Simulation summary

DFT-PBE predicts that the Be-Mn-Au-Ag compound Be3MnAu3Ag (#146) (remark: doubtful: it includes the strain energy of another functional's geometry) has a ΔH_f of 0.0 eV per atom.
When Co2FeGe (Fm-3m) is measured, the formation enthalpy is -46 kJ/mol (give or take 0.022, at 298 K, by direct synthesis calorimetry). DFT-PBE gives Heusler Co2FeGe (#225) a ΔH_f of -0.2 eV per atom.
rev-vdW-DF2 predicts that ordered SnSe0.25Te1.75 (#156) has a ΔH_f of -0.1 eV per atom.
DFT-r2SCAN gives TiTaCo3Al3 (R-3m) a ΔH_f of -0.2 eV per atom.
DFT-PBE predicts that CrZrCN (Cm) (remark: doubtful: it includes the strain energy of another functional's geometry) has a ΔH_f of -0.8 eV per atom.
DFT-PBEsol gives H2CdGeO4 (Pm) a ΔH_f of -1.3 eV per atom.
SevenNet-l3i5 (machine-learned potential) predicts that Ag2F3 (silver fluoride) (#167) (remark: doubtful: it relaxed to a cell whose proportions differ from the given one's by over 8%) has a ΔH_f of -1.1 eV per atom.
DFT-r2SCAN predicts that InAlO3 (indium aluminum oxide) (#194) has a ΔH_f of -2.6 eV per atom.
DFT-PBE gives BaCa2MnAs3 (Pnma) a ΔH_f of -0.9 eV per atom.
DFT-PBEsol gives Pd2Ni2GeSi (P-6m2) a ΔH_f of -0.4 eV per atom.
AM05 gives La2TiAl3O9 (lanthanum titanium aluminum oxide) (#65) (remark: doubtful: it includes the strain energy of another functional's geometry) a ΔH_f of -3.1 eV per atom.
PBE+U gives Pb3Mn2O6 (lead manganese oxide) (#167) a ΔH_f of -1.6 eV per atom.
PET-MAD-S 1.6 (machine-learned potential) predicts that Hg6S5Se (#156) has a ΔH_f of -0.2 eV per atom.
DFT-PBEsol gives the W-Co-Pt compound W2CoPt (#25) a ΔH_f of -0.1 eV per atom.
MACE-MPA-0+D3(BJ) (machine-learned potential) predicts that MgHg2BeS4 (magnesium mercury beryllium sulfide) (#156) has a ΔH_f of -0.6 eV per atom.
PET-OMat-S (machine-learned potential) predicts that the Ni-Co-Pt-Al compound NiCoPtAl3 (#99) has a ΔH_f of -0.7 eV per atom.
DFT-PBE gives PbSnO3 (lead tin oxide) (#38) a ΔH_f of -1.2 eV per atom.
DFT-PBEsol predicts that ZnCdGe2O6 (#146) has a ΔH_f of -1.6 eV per atom.
RPBE gives Fe2PtNi (Pmmm) a ΔH_f of -0.2 eV per atom.
SevenNet-l3i5 (machine-learned potential) gives Sc2AgCuCl8 (scandium silver copper chloride) (#81) a ΔH_f of -1.5 eV per atom.
SevenNet-0 (machine-learned potential) predicts that the La-Ni-In-Ga compound La2NiIn5Ga5 (#119) has a ΔH_f of -0.3 eV per atom.
revPBE predicts that NaPb2LaTi4O12 (P-42m) (remark: doubtful: it includes the strain energy of another functional's geometry) has a ΔH_f of -2.5 eV per atom.
DFT-PBE gives NbCrPbSrO6 (#216) a ΔH_f of -2.3 eV per atom.
PW91 predicts that thortveitite-type Cd2As2O7 (remark: doubtful: it includes the strain energy of another functional's geometry) has a ΔH_f of -1.3 eV per atom.
DFT-PBE predicts that Co6SiBi4 (#194) has a ΔH_f of 0.3 eV per atom.
DFT-PBE predicts that Nb3TaAs2Sb2 (#8) has a ΔH_f of -0.4 eV per atom.
DFT-PBEsol predicts that GaAl4As5 (Imm2) has a ΔH_f of -0.4 eV per atom.
Experimentally, ZnO (P63mc) has a formation enthalpy of -350.5 kJ/mol (wurtzite, 298.15 K). PBE+D2 gives wurtzite ZnO (P63mc) (remark: doubtful: it includes the strain energy of another functional's geometry) a ΔH_f of -1.5 eV per atom.
MACE-MPA-0 (machine-learned potential) predicts that WAsI (#187) (remark: doubtful: it includes the strain energy of another functional's geometry) has a ΔH_f of 0.4 eV per atom.
TPSS gives Ta2NbSi6 (tantalum niobium silicide) (#21) (remark: doubtful: it includes the strain energy of another functional's geometry) a ΔH_f of -0.6 eV per atom.
AM05 gives ScBiFe2O6 (scandium bismuth iron oxide) (#146) (magnetic ordering: ferromagnetic) (remark: doubtful: it includes the strain energy of another functional's geometry) a ΔH_f of -1.7 eV per atom.
DFT (LDA) predicts that ordered PtSi0.25Ge0.75 (#107) (remark: doubtful: it includes the strain energy of another functional's geometry) has a ΔH_f of -0.4 eV per atom.